Simulation summary

Calculations on cubic perovskite caesium cadmium fluoride ((001) plane strained biaxially by -1.6%) with PET-OMAD-S+D3(BJ) (machine-learned potential) yield an E_strain of 3.947 meV atom⁻¹ and a ⟨σ∥⟩ (tension positive) of -2.349 GPa. Calculations on AsFRe [P6̄m2] (under an applied pressure of 0.5 GPa) with PBE+D3(BJ) yield an atomic volume of 14.6 Å3/atom. In experiments on ZnF2 (P42/mnm), the volume is 11.56 Å³/atom (diffraction). With DFT-PBEsol, we obtain for rutile ZnF2 [P42/mnm] an atomic volume of 11.6 Å3/atom. With DFT-PBEsol, we obtain for CaCd₄Sb₄Ti [P2/m] (+1.2% uniaxial strain parallel to [010]) an atomic volume of 26.0 Å3/atom. Measurements on unstrained SiO2 (rutile (stishovite), P42/mnm) find a highest zone-centre phonon of 967 cm⁻¹ (Raman scattering). With non-SCC DFTB (tight binding), we obtain for high quartz (silicon dioxide) ((0001) plane strained biaxially by +0.5%) (remark: without LO-TO splitting) an ω_max(Γ) of 1207 1/cm. With r2SCAN+rVV10, we obtain for RhNiCuAl3 [Cmcm] an atomic volume of 12.9 Å3/atom. Calculations on ordered SrGa₁.₅Al₂.₅ [P2] (-1.2% uniaxial strain parallel to [001]) with TPSS yield a DOS within ~0.2 eV of EF of 0.226 states/eV per atom. Calculations on Li2TiO3 [C2/c] (on the lattice of Li2ZrO3) with DFT-PBEsol yield a frequency of the lowest Γ-point optical mode (negative values denote imaginary frequencies) of -276.6 1/cm, a relative permittivity εr (electronic contribution, averaged over directions) of 5.346 and an isotropically averaged refractive index n(λ → ∞) of 2.312. With DFT (LDA), we obtain for elemental silicon-III (remark: doubtful: it includes the strain energy of another functional's geometry) a structural energy difference relative to the Cmcm form of 22.33 meV atom⁻¹. With DFT-PBE, we obtain for AgAl₆Co₃Ru₂ [P3̄m1] an enthalpy of formation of -0.46 eV/atom. With DFT-PBE, we obtain for Bi₂GePb [P3m1] a lattice constant a of 4.827 Å, a c of 6.983 Å, a calculated density of 8.224 g/cm^3 and a mean nearest-neighbor separation of 3.069 Å. Experiment gives Li4GeO4 (Cmcm) a volume of 9.60 Å³/atom (diffraction). Calculations on lithium orthogermanate [Cmcm] with MACE-MPA-0 (machine-learned potential) yield an atomic volume of 10.1 Å3/atom. With DFT-r2SCAN, we obtain for O₂PbSTi [P4/mmm] an atomic volume of 15.4 Å3/atom. Experiment gives unstrained BaPb3 (Mg3In type, R-3m) a density of 9.62 g/cm³ (single crystal, X-ray density, single-crystal X-ray diffraction). Experiment gives unstrained BaPb3 (R-3m) a = 7.291, c = 25.644 Å (diffraction). With DFT (LDA), we obtain for BaPb₃ [R3̄m] (+2% uniaxial strain parallel to [0001]) a lattice constant a of 7.149 Å, a c of 25.69 Å, a calculated density of 9.973 g/cm^3, a mean nearest-neighbor separation of 3.343 Å, a shortest center-to-vertex distance in the Ba coordination polyhedron of 3.575 Å and a longest center-to-vertex distance in the Ba coordination polyhedron of 3.647 Å. Calculations on a sheet of HfSeTe (+3% biaxial strain in its plane) with DFT-HSE06 (remark: doubtful) yield a CBM depth below vacuum of 4.48 eV. Calculations on a two-dimensional structure of HfSSe₃Ta (ε_biax = +0.8% in plane) with PET-MAD-S 1.6 (machine-learned potential) yield an E_strain of 1.396 meV atom⁻¹ and an avg. in-plane σ2D (tension > 0) of 0.728 N/m. Calculations on TaSiC2 [P3m1] with DFT-PBEsol yield an atomic volume of 12.1 Å3/atom. With DFT-PBEsol, we obtain for ordered Hf₀.₅Ti₀.₅GeSi [F222] ((001) plane strained biaxially by +1.2%) a DOS within ~0.2 eV of EF of 0.347 states/eV per atom, an E_strain of 3.744 meV atom⁻¹ and a ⟨σ∥⟩ (tension positive) of 3.100 GPa. With PBE+D3(BJ), we obtain for ordered In₀.₇₅Ga₀.₂₅S [Cm] (lattice parameters set to In₃GaSe₄ values) a computed minimum vertical band gap of 0.426 eV. Calculations on ordered Sn₀.₂₅Ge₀.₅Si₀.₂₅O₂ [Cmm2] with rigid-ion Morse (force field) yield a frequency of the lowest Γ-point optical mode (negative values denote imaginary frequencies) of 132.9 1/cm. With DFT-PBEsol, we obtain for ordered Zr₀.₂₅Ti₀.₇₅O₂ [P4̄m2] (+1.5% uniaxial strain parallel to [110]) an atomic volume of 12.1 Å3/atom. With PET-OMat-S (machine-learned potential), we obtain for C₃N₃NbTi₅ [Cm] (ε = -2.4% along [100], all other strain components zero) an E_strain of 8.610 meV atom⁻¹ and a σ (uniaxial, tension positive) of -11.49 GPa. Calculations on AgBr₂In [P3̄m1] ((0001) plane strained biaxially by +3%) with B3LYP yield a computed band-gap energy of 2.64 eV. With CHGNet 0.3.0 (machine-learned potential), we obtain for C₆NbTa₅ [Pmmm] ((001) plane strained biaxially by +1.5%) an atomic volume of 11.4 Å3/atom. In experiments on Cd0.5Zn0.5S0.5Se0.5 (wurtzite, P63mc), the band gap is 2.43 eV (film, 300 K, optical transmission). Calculations on ordered Cd₀.₅Zn₀.₅S₀.₅Se₀.₅ [P3m1] with GW (G₀W₀@PBE) yield a computed band-gap energy of 1.95 eV. With DFT-PBE, we obtain for C₄Mo₃Ta [Pm3̄m] (remark: without LO-TO splitting) an ω_max(Γ) of 604 1/cm. With MS2, we obtain for ordered Si₀.₅Ge₀.₅ [Pmma] an atomic volume of 21.4 Å3/atom. Calculations on a two-dimensional structure of Bi₂STe₂ with DFT-PBE yield an enthalpy of formation of -0.28 eV/atom. With GFN1-xTB (tight binding), we obtain for ordered Si₂.₅Ge₁.₅C [I4̄m2] ((001) plane strained biaxially by +2%) an atomic volume of 17.8 Å3/atom. Experimentally, TmSb (Fm-3m) has a volume of 29.65 Å³/atom (diffraction). Calculations on thulium monoantimonide [F4̄3m] with MACE-MPA-0 (machine-learned potential) yield an atomic volume of 40.5 Å3/atom. In the lab, unstrained Fe (Im-3m) shows a band gap of 0 eV (a metal, no gap). With DFT-PBE, we obtain for elemental iron [I4/mmm] ((001) plane strained biaxially by +2%) a computed band-gap energy of 0.00 eV. Measurements on YAlO3 (P63/mmc) at ambient pressure find a volume of 12.34 Å³/atom (diffraction). With DFT (LDA), we obtain for cubic perovskite yttrium monoaluminate [Pm3̄m] (under an applied pressure of 15 GPa) an atomic volume of 9.2 Å3/atom.